r²SCAN gives NdCu₄Si₂ (space group Cmmm) a root-mean-square band velocity at E_F of 8.58 10⁵ m/s, a plasma frequency ω_p along a of 5.77 eV, a ħω_p,b of 6.62 eV and a ħω_p,c of 5.53 eV.

r²SCAN+rVV10 predicts that the half-Heusler YPtSb (110) surface has a surface energy per unit area of 1.45 J m-2.

r²SCAN+rVV10 predicts that Rb2SiS3 (space group C2/m) has an average volume per atom of 29.0 Å³/atom. Experimentally, Rb2SiS3 (C2/m) has a volume of 29.48 Å³/atom (296 K, diffraction).

r²SCAN predicts that the Sc₂Zr₃Ge₄ (101) surface (space group Pnma) has a work function of 4.06 eV.

r²SCAN+rVV10 predicts that KInSe2 (space group I4/mcm) has an elastic shear modulus of 17 GPa and an elastic modulus (E) of 42 GPa.

r²SCAN+U predicts that MoO(PO₄) (space group Cc) has a formation energy per atom of -2.25 eV/atom.

r²SCAN predicts that Ag₂GeTeS₂ (space group Cc) has a formation energy per atom of -0.20 eV/atom.

r²SCAN predicts that the SrNi₂Pt₃ (213̄1) surface (space group P6/mmm) has a work function of 4.13 eV.

r²SCAN gives Y₂RhSi₂ (space group C2/m) a total magnetic moment per atom of 0.12 Bohr magnetons per atom.

r²SCAN+rVV10 gives Hg₂Cd₃SeS₄ (space group I4̄m2) a calculated density of 6.06 g/cc, a formation energy with respect to competing phases of 20 meV per atom and an E_coh per atom of 2.60 eV/atom.

r²SCAN+rVV10 gives In4As3P (space group I-42m) an average volume per atom of 27.4 Å³/atom.

r²SCAN gives Cs₈Cd₇In₈MoF₄₈ (space group Cm) (remark: the magnetic order is undecided) a maximum atomic magnetic moment μ_max of 1.69 Bohr magnetons, a J_s of 0.03 T, an absolute DOS spin polarization at E_F of 1 % and a FM stabilisation energy against the most favourable competing order of 0.0 meV per magnetic atom.

MS2 gives ScAu₄ (space group I4/m) an average volume per atom of 17.2 Å³/atom.

r²SCAN+rVV10 predicts that Na2C2O4 (space group P21/c) has an average volume per atom of 11.4 Å³/atom. In experiments on it, the volume is 11.71 Å³/atom (140 K, diffraction).

r²SCAN predicts that the (201) surface of CrSi (space group P213) has a surface energy per unit area of 1.89 J m-2.

the RPA on formation and cohesion (on r²SCAN's orbitals) predicts that Ti2CN (space group R-3m) (remark: from hcp Ti) has a formation energy E_f at the RPA level of -1.38 eV/atom.

r²SCAN gives the (110) surface of Sn7SbO16 (space group Immm) a surface energy per unit area of 1.32 J m-2.

HSE06 gives Ti₃Zn₃N (space group Fd3̄m) a calculated band gap of 0.00 eV.

the study of a defect (r²SCAN, against HSE06's band edges, with one trapped carrier's self-interaction removed) gives Na replacing Ca in rankinite (Ca₃Si₂O₇) a defect formation energy E_f (E_F at midgap, most favorable chemical potentials) of -0.31 eV.

r²SCANh predicts that MgCdTe₂ (space group P4̄m2) has an average volume per atom of 34.5 Å³/atom.

r²SCAN predicts that LaIn₃S₆ (space group P2₁/m) has an elastic shear modulus of 28 GPa and an elastic modulus (E) of 74 GPa.

r²SCAN gives the Sc₂TiPt₃ (111) surface (space group P4/mmm) a work function of 3.67 eV.

r²SCAN predicts that the Heusler Ru₂CrGe (211) surface has a surface energy per unit area of 2.76 J m-2.

r²SCANh predicts that Ca₈Ti₁₅GeO₄₀ (space group Cm) has a formation energy per atom of -3.34 eV/atom.

r²SCAN gives a neutral Gd vacancy defect in BaGd₂Te₄ (space group Pnma) a change in total supercell magnetisation on introducing a vacancy of 7.15 Bohr magnetons.

r²SCAN+rVV10 gives the Sc₂In₂N (0001) surface (space group R3̄m) a surface energy per unit area of 0.88 J m-2.

r²SCAN predicts that Cu₆TiO₈ (space group I422) has a formation energy per atom of -1.18 eV/atom.

PBEsol predicts that the In₂SbSe (110) surface (space group P4/mmm) has a surface energy per unit area of 0.29 J m-2.

HSE06 gives LuAlO₃ (space group Pnma) a calculated lowest direct bandgap of 7.83 eV and a calculated band gap with SOC of 7.80 eV.

r²SCAN+rVV10 predicts that Ba2HfS4 (space group I4/mmm) has a total magnetic moment per atom of 0.00 Bohr magnetons per atom.

r²SCAN+rVV10, without spin-orbit coupling, at 300 K predicts that PrCuS₂ (space group P2₁/c) has an electron effective mass for density of states calculations of 0.52 m₀ and a hole density-of-states effective mass of 0.89 m₀.

r²SCAN+rVV10 gives U2Tc (space group Cmmm) a total magnetic moment per atom of 0.07 Bohr magnetons per atom.